{"compound": "cubic AgFe3", "space_group": "Pm-3m, cubic", "method": "PBE", "magnetic moment [μB per atom]": 1.88}
{"compound": "rhombohedral AlBN2", "space_group": "R3m, rhombohedral", "system": "-1.5% biaxial strain parallel to (0001)", "method": "PBEsol", "strain normal to the (0001) plane [%]": 0.425}
{"compound": "B2PN", "space_group": "Cm", "method": "r2SCAN+rVV10", "remark": "doubtful: it includes the strain energy of another functional's geometry", "formation energy [eV per atom]": -0.40}
{"compound": "rock-salt SrSe", "space_group": "Fm-3m", "system": "-3% biaxial strain in the (001) plane", "method": "GW (G0W0 from PBE)", "calculated smallest direct gap [eV]": 3.905, "observed": "unstrained SrSe (Fm-3m): smallest direct gap = 4.47 eV (single crystal, optical spectra)"}
{"compound": "RhO2", "space_group": "P42/mnm", "method": "PBE", "volume [Å³ per atom]": 10.8}
{"compound": "Ti2VC3", "space_group": "I4/mmm", "method": "PBEsol", "lattice constant a [Å]": 2.996, "lattice constant c [Å]": 12.67, "density [g/cm³]": 5.335, "mean distance to the nearest neighbour [Å]": 2.086}
{"compound": "B1 CaO", "system": "ε_[111] = -0.8%, uniaxial", "method": "GW (G0W0 from PBE)", "calculated band gap [eV]": 5.91, "observed": "unstrained CaO (Fm-3m): band gap = 7.0 eV"}
{"compound": "zinc-blende AlAs", "system": "ε_[001] = +1.6%, uniaxial", "method": "GFN1-xTB (tight binding)", "volume [Å³ per atom]": 21.8, "observed": "unstrained AlAs (F-43m): volume = 22.67 Å³/atom (diffraction)"}